{"compound": "Fr2SnI4", "space_group": "I4/mmm, #139", "system": "(1 0 0)-oriented surface, 6.1 Å film", "method": "HISS", "ionization potential [eV]": 5.34}
{"compound": "Zn2SnSiP4", "space_group": "I-4, #82", "system": "Ge substituting for Si, 1 in 5", "method": "r²SCAN", "lattice constant a [Å]": 5.518, "lattice constant c [Å]": 10.93, "mean distance from the doped site to its 4 nearest neighbours [Å]": 2.337, "change in volume per atom [%]": 0.514}
{"compound": "HfZrNb2Si2", "space_group": "I4mm, #107", "system": "Ge substituting for Si (next to 4 Hf, 4 Nb and 1 Zr), 1 in 10", "method": "v2-sregTM", "density of states within about 0.4 eV of the Fermi level [states/eV per atom]": 0.495}
{"compound": "TiMoSe4", "space_group": "C2/m, #12", "system": "atomically thin sheet, 1 layer", "method": "rev-vdW-DF2", "calculated band gap [eV]": 0.00}
{"compound": "NbVMo2B4", "space_group": "Amm2, #38", "method": "HISS", "calculated band gap [eV]": 0.00}
{"compound": "LaVO4", "space_group": "I4_1/a, #88", "system": "Cl substituting for O, 12.5% Cl", "observed": "undoped LaVO4 (monoclinic monazite, P21/c): band gap = 3.5 eV (powder)", "method": "HSE06", "calculated widest gap near the Fermi level [eV]": 3.105, "calculated gap between filled and empty levels [eV]": 3.105, "net spin moment of the cell [μB]": 1, "largest spin moment on one atom [μB]": 0.779}
{"compound": "Mg3HgTe4", "space_group": "P-43m", "method": "HSE06", "bulk modulus [GPa]": 38}
{"compound": "CdInGaSiAs4", "space_group": "I-4", "method": "PBEsol", "remark": "doubtful: the gap is so narrow that the bands may be inverted", "hole mass (harmonic mean over directions) [m_e]": 0.053}
{"compound": "Ti2RhSi2", "space_group": "P4/mbm", "system": "(100) surface, 6.1 Å film", "method": "vdW-DF3-opt1", "density of states within about 0.2 eV of the Fermi level [states/eV per atom]": 0.836}
{"compound": "AuAl", "space_group": "I4/mcm", "system": "(100) surface, 13.1 Å film", "method": "MVS", "work function [eV]": 4.03}
{"compound": "MgZnSeTe", "space_group": "R3m, #160", "system": "neutral missing Te atom, 28-atom cell", "method": "r²SCAN", "calculated widest gap near the Fermi level [eV]": 0.941, "calculated gap between filled and empty levels [eV]": 0.941}
{"compound": "BaCaCdPAs", "space_group": "Cmc2_1, #36", "system": "(1 0 0)-oriented surface, 8.7 Å film", "method": "HSE12s", "electron affinity [eV]": 2.70}
{"compound": "Ti6CoGa2", "space_group": "P-62m, #189", "system": "Mn substituting for Ti (14-fold site), 16.7% Mn", "method": "r²SCAN", "remark": "doubtful: a missing or small moment may come from starting with too little spin, or none", "density of states within about 0.4 eV of the Fermi level [states/eV per atom]": 0.897}
{"compound": "Y3IrAu2In3", "space_group": "P-62m, #189", "system": "(10-10)-oriented surface, 6.6 Å film", "method": "vdW-DF-C09", "density of states within about 0.2 eV of the Fermi level [states/eV per atom]": 0.895}
{"compound": "HfTe4", "space_group": "P4/mcc, #124", "method": "r2SCAN+SOC", "energy of formation [eV per atom]": -0.57}
{"compound": "InGa2AlS6", "space_group": "C2/c, #15", "system": "(0 0 1)-oriented surface, 6.2 Å film", "method": "HSE06", "calculated band gap [eV]": 3.12}